Computed values

Sr2CrNbO6 in C2/m, +1% [010] uniaxial strain
functional: PBEsol+DMFT
remark: not the ground state
calculated VBM–CBM gap: 2.21 eV
observed: unstrained Sr2CrNbO6 (Fm-3m): band gap 2.36 eV (diffuse reflectance)

Sr4Pt in P2/m
functional: DFT-r2SCAN
density of states within about 0.2 eV of the Fermi energy: 0.678 states/eV per atom
Voigt–Reuss–Hill shear modulus: 7.83 GPa
E_Hill: 20.14 GPa
Poisson's ratio (Hill): 0.286
polycrystalline P-wave velocity: 2.582 km/s
transverse acoustic velocity vT in polycrystalline form: 1.414 km/s

AlBSb2 in P-4m2
functional: DFT-HSE06
calculated Eg (direct): 0.784 eV

LaPbO2Br in I4mm
functional: DFT-r2SCAN
remark: without LO-TO splitting
maximum zone-center phonon frequency (no LO-TO splitting): 433 cm-1

wurtzite ZnO in P6_3mc, (11-20) in-plane biaxial strain of +0.8%
functional: DFT-r2SCAN
E_strain: 1.113 meV/atom
avg. in-plane stress (+ = tension): 1.550 GPa

Y2Ru2Zn in Immm, shear strain of +2.4% between the [010] and [100] directions
functional: DFT-PBEsol
frequency of the lowest Γ-point optical mode (negative values denote imaginary frequencies): 112.3 cm-1

Sc3Ru2Tl in P4/mmm
functional: SG4
density of states within about 0.2 eV of the Fermi energy: 0.464 states/eV per atom
Voigt–Reuss–Hill shear modulus: 51.74 GPa
E_Hill: 134.7 GPa
c11: 217.9 GPa
c12: 70.52 GPa
c13: 86.50 GPa

Pb3Ge2Se2Te3 in Imm2
functional: DFT-r2SCAN
volumetric mass density: 7.100 g/cm^3
mean distance to the closest neighbouring atom: 2.905 angstrom
a-axis length: 4.309 angstrom
b: 6.220 angstrom
unit-cell edge length c: 22.82 angstrom
average distance from the Ge site to its 6 nearest neighbors: 3.091 angstrom

SrAsH in P2_1/m, (010) in-plane biaxial strain of -1.6%
functional: DFT-HSE06
mean atomic volume: 21.9 Å³ per atom

Y2SiSe in P4/mmm, lattice parameters set to Sc2SiSe values
functional: MS-B86bl
calculated VBM–CBM gap: 0.00 eV

RuAl2 in Pnma
functional: DFT (LDA)
density of states within about 0.4 eV of the Fermi energy: 0.378 states/eV per atom
energy difference ΔE with respect to the I4/mmm phase: 63.64 meV/atom

B3PAsSb in Cm, -1.6% [100] uniaxial strain
functional: DD-RSH-CAM
calculated VBM–CBM gap: 1.29 eV

YScAg2Ge2 in P3m1
functional: DFT-r2SCAN
E_f: -0.62 eV atom⁻¹

MoRhAl in Imm2, lattice parameters set to MoRhCu values
functional: DFT-PBEsol
λep: 0.636
electronic MFP λe (T = 300 K): 3.818 nm

weberite-type La3TaO7, -0.5% [100] uniaxial strain
functional: r2SCAN+D3(BJ)+SOC
calculated VBM–CBM gap: 3.94 eV
observed: unstrained La3TaO7 (orthorhombic weberite, Cmcm): band gap 4.6 eV

AlB2P2As in I-4m2, +1% biaxial strain in the (001) plane
functional: GW (G0W0@r2SCAN)
calculated VBM–CBM gap: 1.49 eV

IrCuMg4 in P4/mmm
functional: PET-OMAD-S (machine-learned potential)
remark: without LO-TO splitting
maximum zone-center phonon frequency (no LO-TO splitting): 279 cm-1

Pb3MgSe2Te2 in R3m, lattice parameters set to Pb3CdSe2Te2 values
functional: DFT-PBEsol
remark: without LO-TO splitting
maximum zone-center phonon frequency (no LO-TO splitting): 206 cm-1

Rb2HgGeSe4 in I-42m
functional: DFT-PBEsol
elastic Debye temperature θD: 146.2 K

LaOBr in P4/nmm
functional: LDA+SOC
mean atomic volume: 20.0 Å³ per atom
observed: volume 21.07 Å³/atom (diffraction)

B2NP in P-4m2, (001) in-plane biaxial strain of +0.8%
functional: GFN1-xTB (tight binding)
electron effective mass m*: 0.63 m0

CaHg3F8 in Pm-3m
functional: DFT (LDA)
remark: doubtful: it includes the strain energy of another functional's geometry
E_f: -2.21 eV atom⁻¹

Ca6Se3O2 in C2/m
functional: DFT-PBEsol
mean atomic volume: 22.0 Å³ per atom

Cd3Zn2S4Se in R3m, -1% [11-20] uniaxial strain
functional: PBE0+SOC
calculated Eg (direct): 2.243 eV
E_strain: 0.461 meV/atom
σ_uniaxial (tensile > 0): -0.618 GPa